## epsilon-FeSi-type NiSi
DFT-PBE results
volume: 12 A^3/atom
experiment: NiSi (Pnma): volume = 12.15 Å³/atom (diffraction)